{"compound": "PtPdSi", "space_group": "P-62m", "method": "SevenNet-l3i5 (machine-learned potential)", "ΔEf [eV per atom]": -0.7}
{"compound": "Zn2PCl", "space_group": "P3m1", "method": "DFT (PBE)", "remark": "doubtful: it includes the strain energy of another functional's geometry", "ΔEf [eV per atom]": -0.5}
{"compound": "TiTa5C6", "space_group": "#164", "method": "DFT (PBE)", "remark": "doubtful: it includes the strain energy of another functional's geometry", "ΔEf [eV per atom]": -0.7}
{"compound": "SnMgSeTe", "space_group": "#160", "method": "PET-OMAD-S (machine-learned potential)", "ΔEf [eV per atom]": -0.7}
{"compound": "ordered Sr0.5Ca0.5F2", "space_group": "#166", "method": "PBE+D3(BJ)", "ΔEf [eV per atom]": -4.1}
{"compound": "CaFeZn", "space_group": "#26", "method": "DFT (PBE)", "ΔEf [eV per atom]": 0.1}
{"compound": "CdZnSSe", "space_group": "#160", "method": "rev-vdW-DF2", "ΔEf [eV per atom]": -0.7}
{"compound": "RuO2 (ruthenium dioxide)", "space_group": "#205", "measured": "RuO2 (P42/mnm): formation enthalpy = -305.1 kJ/mol (298 K, Kubaschewski thermochemical tables)", "method": "LAK", "remark": "doubtful: it includes the strain energy of another functional's geometry", "ΔEf [eV per atom]": -1.2}